{"formula": "rock salt LaSe", "xc": "GGA-PBE", "remark": "without LO-TO splitting", "highest zone-center phonon [cm-1]": 177}
{"formula": "LiAgGa2S4", "sg": "I-42m", "case": "+2.4% biaxial strain in the (001) plane", "xc": "PBEsol+D3", "remark": "doubtful: the differences between the cells may be largely numerical noise or rounding", "electron effective mass [m_e]": 0.22}
{"formula": "Ag2Ge2O3", "sg": "R-3m", "case": "at 4.5 GPa", "xc": "PET-OMAD-S (machine-learned potential)", "remark": "without LO-TO splitting", "highest zone-center phonon [cm-1]": 701}
{"formula": "TaSnSe4", "sg": "P-3m1", "case": "biaxially strained by +3% in the (0001) plane", "xc": "PBE+D3(BJ)", "density of states within about 0.2 eV of the Fermi level [states/eV per atom]": 0.396, "energy relative to the unstrained cell [meV/atom]": 18.24, "mean in-plane stress, positive in tension [GPa]": 3.939}
{"formula": "Hg3SSeTe", "sg": "P3m1", "xc": "SevenNet-0 (machine-learned potential)", "lowest optical phonon at the zone centre (negative if imaginary) [cm⁻¹]": 15.43}
{"formula": "Cr2MoN3", "sg": "P-62m", "case": "P-62m site ordering, fraction of unlike pairs = 42%", "xc": "SevenNet-l3i5 (machine-learned potential)", "volume [Å³/atom]": 8.9}
{"formula": "ordered Ta0.5Nb0.5N", "sg": "Pmma", "xc": "GGA-PBEsol", "density of states within about 0.4 eV of the Fermi level [states/eV per atom]": 0.183}
{"formula": "FeZnPBr", "sg": "Pm", "case": "+1.6% biaxial strain in the (100) plane", "xc": "GGA-PBEsol", "magnetic moment [μB/atom]": 0.00}
{"formula": "TiW2NbC4", "sg": "Pmm2", "xc": "r²SCAN", "longest distance from Nb to its first shell of neighbours [Å]": 2.272}
{"formula": "MnVAs2Br2", "sg": "Pm", "xc": "GGA-PBEsol", "remark": "doubtful", "density of states within about 0.2 eV of the Fermi level [states/eV per atom]": 0.422, "spin polarisation near the Fermi level [%]": 7.59}
{"formula": "CrPbO4", "sg": "Cmmm", "xc": "GGA-PBEsol", "magnetic moment [μB/atom]": 0.33}
{"formula": "Co2PdSi6", "sg": "P-3m1", "xc": "GGA-PBE", "density [g/cm³]": 5.222, "mean distance to the nearest neighbour [Å]": 2.311, "lattice constant a [Å]": 3.852, "lattice constant c [Å]": 9.721, "mean distance from the Pd site to its 8 nearest neighbours [Å]": 2.493}
{"formula": "ordered Hf0.125Zr0.875N", "sg": "C2/m", "xc": "GGA-PBEsol", "shortest distance from Zr to its first shell of neighbours [Å]": 2.271, "longest distance from Zr to its first shell of neighbours [Å]": 2.301}
{"formula": "Hf4ZrW3C8", "sg": "Cm", "case": "biaxially strained by -2.4% in the (001) plane", "xc": "GGA-PBEsol", "lattice constant a [Å]": 20.33, "lattice constant b [Å]": 3.109, "lattice constant c [Å]": 5.632, "density [g/cm³]": 13.60, "mean distance to the nearest neighbour [Å]": 2.186, "shortest distance from W to its first shell of neighbours [Å]": 2.113}
{"formula": "Ga5AlSb6", "sg": "P3m1", "case": "biaxially strained by +1.5% in the (11-20) plane", "xc": "GGA-PBEsol", "energy relative to the unstrained cell [meV/atom]": 3.782, "mean in-plane stress, positive in tension [GPa]": 1.428}
{"formula": "ordered ZnS0.1Se0.8Te0.1", "sg": "Cm", "xc": "PBE+D3(BJ)", "computed band gap [eV]": 1.02}
{"formula": "ordered Na0.5Li0.5NbO2", "sg": "P-3m1", "xc": "GGA-PBE", "volume [Å³/atom]": 10.4}
{"formula": "TiSnSe4", "sg": "P2/m", "case": "-2% biaxial strain in the (100) plane", "xc": "DFT-LDA", "density of states within about 0.2 eV of the Fermi level [states/eV per atom]": 0.279, "energy relative to the unstrained cell [meV/atom]": 5.426, "mean in-plane stress, positive in tension [GPa]": -2.073}
{"formula": "CaCl2", "sg": "Fm-3m", "case": "biaxially strained by +3% in the (001) plane", "expt.": "unstrained CaCl2 (Pnnm): volume 28.09 Å³/atom (diffraction)", "xc": "PBE+D4", "volume [Å³/atom]": 26.3}
{"formula": "CaSe2", "sg": "I4/mmm", "xc": "r2SCAN+rVV10", "volume [Å³/atom]": 26.4}
{"formula": "cubic Rb2AgSbCl6", "case": "biaxially strained by +1.2% in the (111) plane", "xc": "r²SCAN", "volume [Å³/atom]": 30.1}
{"formula": "ScCrGe2", "sg": "Cmcm", "case": "using the YCrGe2 cell parameters", "xc": "GGA-PBEsol", "mean distance to the nearest neighbour [Å]": 2.571, "mean distance from the Sc site to its 15 nearest neighbours [Å]": 3.306}
{"formula": "ordered Sc0.8Al0.2N", "sg": "R-3m", "xc": "r²SCAN", "remark": "doubtful: it includes the strain energy of another functional's geometry", "formation energy [eV/atom]": -2.01}
{"formula": "CuCdSn2O6", "sg": "R3", "xc": "AM05", "magnetic moment [μB/atom]": 0.10}